Simulation summary

Compound	Space group	System	Method	Remark	V/N [Å3/atom]	experiment
Co3PtSi8	Pm-3m	-	r2SCAN-L	-	13.4	-
PtNiCuAl3	P4mm	-	MACE-MPA-0 (machine-learned potential)	-	13.2	-
RuPtZnAl	F-43m	-	HISS	-	13.4	-
BaZnO2 (barium zincate)	Cmcm	-	rigid-ion Morse (force field)	-	15.5	BaZnO2 (P3121): volume 16.84 Å³/atom (diffraction)
ordered Cd0.5Mg0.5S0.5Te0.5	Pmm2	biaxial ε∥ = -0.75%, (100) plane	DFT (PBEsol)	-	28.0	-
beta-SeO2	Pmc21	-0.8% biaxial strain in the (001) plane	rVV10	-	14.6	unstrained SeO2 (P42/mbc): volume 14.75 Å³/atom (286 K, diffraction)
Ba2OsBiO6	R-3	uniaxial strain ε = -1.5% along [1-100]	SOGGA	not the ground state; doubtful: the cells may differ in a second way, such as a distortion that only some of them made, so their differences needn't come from the stated change	15.1	-
Nb2W	C2/m	-	DFT (PBEsol)	-	16.8	-
Nb3Ge5As	C2	-	r2SCAN+SOC	-	16.2	-
Pd3HgO6	Cmmm	-	DFT (PBEsol)	-	11.6	-
SrAg3Ga2	P6/mmm	-	MS1	-	20.6	-
SrZn2O3	Immm	-	vdW-DF2	-	13.4	-
TiAlGe	P-62m	-	DFT (PBEsol)	-	15.5	-
Sc2Se3	P21/m	-	r2SCAN meta-GGA	-	24.8	-
RbTaF3	Pm-3m	biaxial ε∥ = -0.75%, (001) plane	HSE06 hybrid DFT	-	16.0	-
orthorhombic yttrium indium oxide	-	-	PET-MAD-S 1.6+D3(BJ) (machine-learned potential)	-	12.8	YInO3 (P63cm): volume 13.86 Å³/atom (diffraction)
SbGaF6	R-3	-	r2SCAN meta-GGA	-	14.2	-
CdB2O4	Cccm	-1.6% uniaxial strain along [100]	r2SCAN meta-GGA	-	9.3	-
Al2NP	R3m	at 2.5 GPa	vdW-DF2	-	15.5	-
Pt3Cu	I4/mmm	-	DFT-LDA	-	14.0	-
LiBa2AgP2	P-6m2	-	DFT-LDA	-	24.3	-
PdSb2 (palladium diantimonide)	Pnnm	uniaxial strain ε = +1.2% along [010]	PET-OMAD-S (machine-learned potential)	-	23.5	unstrained PdSb2 (Pa-3): volume 22.51 Å³/atom (diffraction)
BaH4O2BrCl	Cm	-	DFT (PBEsol)	-	22.3	-
CuNiGaAl	P4mm	-	SevenNet-l3i5 (machine-learned potential)	doubtful: it relaxed to a cell whose proportions differ from the given one's by over 8%	13.0	-